First-principles data

(010) HfZrO4 surface in No. 59, 3.6 Å thick film
functional: HSE06@PBE
calculated smallest valence-to-conduction band gap at the same k-point: 5.597 eV

rhombohedral Bi2Se3 in No. 166, 2D slab, 1L nanosheet
functional: HSE06@PBE
calculated smallest valence-to-conduction band gap at the same k-point: 1.756 eV
expt.: Bi2Se3 (tetradymite-type, 2 quintuple layers, R-3m): optical gap 0.8 eV (few layers, film, 2 layers, optical absorption)